Computed values

Formula; Space group; System; experiment; Method; Remark; Result
2H-AlP; -; Sb-for-P substitution, 1/18 substitution; undoped AlP (F-43m): band gap = 2.45 eV (300 K, indirect absorption edge); PBEsol; -; "computed largest energy gap near the Fermi level 1.640 eV; computed highest occupied to lowest unoccupied eigenvalue gap 1.640 eV"
TiSiGe; P2/c; (001) surface, 4.2 Å film; -; revPBE; doubtful: it includes the strain energy of another functional's geometry; surface energy per unit area 1.61 J/m^2
CsO3Cl; Pmn21; (100) surface, 13.1 Å film; -; PBEsol; doubtful: it includes the strain energy of another functional's geometry; surface energy per unit area 0.14 J/m^2
Nb2Mo3; C2/m; -; -; PBEsol; -; DOS near E_F (about ±0.2 eV) 0.548 states/eV per atom
(111)-oriented body-centered cubic Au surface; -; 9.4 Å thick; Au (fcc, Fm-3m): mean surface energy = 1.4 J/m²; EAM (force field); -; surface energy per unit area 0.99 J/m^2
Mg2CdZn3O6; Pm; -; -; PBE; -; enthalpy of mixing ΔH_mix from the Pm end members MgZnO2 and CdZnO2 22.85 meV per atom
orthorhombic Co2P; -; -; formation enthalpy = -44.8 kcal/mol (298 K); MACE-MPA-0 (machine-learned potential); -; enthalpy of formation -0.54 eV per atom
ordered Sc0.5In0.5N; R-3m; neutral N vacancy defect, biaxially strained by -2% in the (0001) plane ({111} in cubic notation), cell of 28 atoms, elemental reference states; -; PET-OMat-S (machine-learned potential); -; defect formation energy 2.28 eV
GeSb2Se4; -; atomically thin sheet, biaxial strain ε_∥ = +2.4%; -; LDA; -; work function φ 5.73 eV
Co2AlPb2; P-3m1; (10-10) surface, 10.4 Å film; -; RPBE; doubtful: it includes the strain energy of another functional's geometry; surface energy per unit area 1.28 J/m^2
ScInGe2Sb2Te8; R3m; -; -; rev-vdW-DF2; -; average volume per atom 30.1 Å³ per atom
(100)-oriented Si2CGe surface; Pmn2_1; 10.0 Å thick; -; PBE; -; ionization energy 4.84 eV
(11-20)-oriented CuPt-ordered In0.5Ga0.5Sb surface; -; 4.5 Å thick; -; PBE; -; EA 3.83 eV
Bi5SbTe9; Cm; -; -; PBE+D3; -; computed highest occupied to lowest unoccupied eigenvalue gap 0.189 eV
(110)-oriented NbRu2Al surface; P4/mmm; 6.5 Å thick; -; MS2; -; DOS near E_F (about ±0.2 eV) 0.684 states/eV per atom
Cu2O; Pn-3m; -; volume = 12.96 Å³/atom (diffraction); LDA; -; average volume per atom 12.1 Å³ per atom